We ran DFT (PBEsol) on rhombohedral perovskite BiAlO3 and found that its average volume per atom is 11.0 Å3/atom. We ran DFT (r2SCAN) on Nb2Cu (space group I4/mcm) and found that its average volume per atom is 16.0 Å3/atom. We ran PET-OMAD-S+D3(BJ) (machine-learned potential) on SrCl2 (space group P-3m1) and found that its average volume per atom is 29.3 Å3/atom. In the lab, SrCl2 (Fm-3m) shows a volume of 28.23 Å³/atom (diffraction). When Al2 Pd1 Sr1 (space group P2_1/m) is calculated with PET-OMat-S (machine-learned potential), the average volume per atom is 22.5 Å3/atom. We ran mBEEF on β-Li3PO4 (-1% uniaxial deformation along [100]) and found that its average volume per atom is 9.4 Å3/atom. In experiments on unstrained Li3PO4 (Pmn21), the volume is 9.72 Å³/atom (diffraction). When C5 Mo2 Ti2 W1 (space group R3m) (-2.4% equibiaxial strain in (0001)) is calculated with DFT (r2SCAN), the average volume per atom is 10.0 Å3/atom. When Co3 Mo2 Si4 (space group Imm2) (+1.2% equibiaxial strain in (001)) is calculated with DFT (PBEsol), the average volume per atom is 13.6 Å3/atom. When Bi1 Sb3 Te6 (space group C2) is calculated with DFT (PBEsol), the average volume per atom is 31.0 Å3/atom. We ran PET-OMat-S (machine-learned potential) on Al1 Se1 (space group I4/mmm) and found that its average volume per atom is 20.4 Å3/atom. We ran DFT (PBEsol) on C3 Ge2 Si2 Sn1 (space group P1) (-1.2% equibiaxial strain in (001)) and found that its average volume per atom is 14.1 Å3/atom. We ran DFT (PBEsol) on rock-salt YTe (space group Fm-3m) and found that its average volume per atom is 28.0 Å3/atom. Experiment gives it a volume of 28.30 Å³/atom (diffraction). We ran hybrid DFT (HSE06) on β-Bi2O3 (+1% uniaxial deformation along [110]) and found that its average volume per atom is 17.8 Å3/atom. In experiments on unstrained Bi2O3 (P-421c), the volume is 16.91 Å³/atom (diffraction).